{"compound": "ordered Ta0.25Nb0.75", "space_group": "Fm-3m", "method": "DFT (PBE)", "lowest optical phonon at the zone centre (negative if imaginary) [cm⁻¹]": 138.0}
{"compound": "Al5Cu2Ag5", "space_group": "P3m1", "system": "shear strain of +1.5% between the [1-100] and [11-20] directions", "method": "rev-vdW-DF2", "remark": "doubtful", "density of states within about 0.4 eV of the Fermi level [states/eV per atom]": 0.345, "energy relative to the unstrained cell [meV/atom]": 0.052}
{"compound": "graphite (C)", "space_group": "P63/mmc", "method": "GFN1-xTB (tight binding)", "energy relative to the R-3m (form 1) structure [meV/atom]": 2.57}
{"compound": "CsCl-type RhIn", "space_group": "Pm-3m", "method": "PBEsol+SOC", "remark": "doubtful", "mean Fermi velocity [10⁵ m/s]": 3.731}
{"compound": "NbHf3N4", "space_group": "C2/m", "system": "ε_biax = +2.4% in the (010) plane, all other strains zero", "method": "PET-OMat-S (machine-learned potential)", "energy relative to the unstrained cell [meV/atom]": 23.68, "mean in-plane stress, positive in tension [GPa]": 13.04}
{"compound": "CrVO4-type PVO4", "system": "under uniaxial strain of -2.4% in the [100] direction", "method": "DFT (PBE)", "remark": "not the ground state", "lattice constant a [Å]": 5.134, "lattice constant b [Å]": 7.969, "lattice constant c [Å]": 6.490, "density [g/cm³]": 3.650, "mean distance to the nearest neighbour [Å]": 1.613, "shortest distance from V to its first shell of neighbours [Å]": 1.933, "experimental value": "PVO4 (Cmcm): a = 5.232, b = 7.774, c = 6.285 Å (X-ray diffraction, on the paper's own axes)"}
{"compound": "AuCuPdGe", "space_group": "F-43m", "system": "at 5 GPa", "method": "DFT (PBEsol)", "calculated band gap [eV]": 0.00}
{"compound": "NbTaS5", "space_group": "Amm2", "system": "at 6 GPa", "method": "PW91", "density of states within about 0.2 eV of the Fermi level [states/eV per atom]": 0.564}
{"compound": "HfSiN2O", "space_group": "Cm", "method": "HSE06@PBE", "calculated band gap [eV]": 4.50}
{"compound": "ordered Ba0.5Ca0.5ZrO3", "space_group": "P4/mmm", "method": "DFT (PBE)", "lattice constant a [Å]": 4.176, "lattice constant c [Å]": 8.348, "density [g/cm³]": 5.200, "mean distance to the nearest neighbour [Å]": 2.244}
{"compound": "ordered Ge0.9375Si0.0625", "space_group": "Pm", "method": "GFN1-xTB (tight binding)", "volume [Å³/atom]": 24.2}
{"compound": "hafnium dioxide", "space_group": "P42/nmc", "system": "uniaxially strained by +3% along [001], zero transverse strain", "method": "DFT (PBEsol)", "uniaxial stress, positive in tension [GPa]": 8.560}